rock-salt LuSe in Fm-3m, no. 225 by PBE -> mean atomic volume 22.1 Å³/atom [experiment: volume = 21.67 Å³/atom (diffraction)]
MgCu2-type ZrZn₂, V_Zn[0] defect, 24-atom simulation cell, Zn-rich chemical potentials by AM05 (remark: doubtful: it includes the strain energy of another functional's geometry) -> E_form 1.95 eV
CsCl-type TaW, (1 1 0) facet, thickness t = 11.5 Å by PBE -> surface energy 2.84 J/m^2
Cd₂ZnS₂Se in P3m1, no. 156, (11-20) facet, thickness t = 8.3 Å by LDA (remark: doubtful: it includes the strain energy of another functional's geometry) -> surface energy 0.48 J/m^2